Benchmark for PbFCl-type SrClF

C33
- experiment: 76.8 GPa (ultrasonic and Brillouin scattering)
- calculated, HSE06: 68 GPa
- calculated, PBE0: 69.1 GPa
- calculated, B3LYP: 61.7 GPa
- calculated, revPBE: 50.2 GPa
- calculated, PBE: 63.97 GPa
- calculated, r2SCAN+D4: 78 GPa
- calculated, r2SCANh: 75.7 GPa
- calculated, r²SCAN: 75.3 GPa
- calculated, AM05: 66.9 GPa
- calculated, r2SCAN+rVV10: 81.8 GPa
- calculated, revPBE+D3: 74 GPa
- calculated, revTPSS: 71.6 GPa
- calculated, PBEsol: 77.65 GPa
- calculated, LDA: 91.3 GPa

C11
- experiment: 93.8 GPa (ultrasonic and Brillouin scattering)
- calculated, r2SCAN+rVV10: 99 GPa
- calculated, revPBE: 71.4 GPa
- calculated, PBE0: 88.7 GPa
- calculated, PBE: 81.66 GPa
- calculated, PBEsol: 92.82 GPa
- calculated, r2SCAN+D4: 96.4 GPa
- calculated, HSE06+D3: 96.3 GPa
- calculated, r²SCAN: 94.6 GPa
- calculated, HSEsol: 97.1 GPa
- calculated, LDA: 106 GPa
- calculated, r2SCAN+D3: 97.7 GPa
- calculated, PET-OMAD-S (machine-learned potential): 91.61 GPa
- calculated, HSE06: 87.9 GPa
- calculated, revPBE+D3: 82 GPa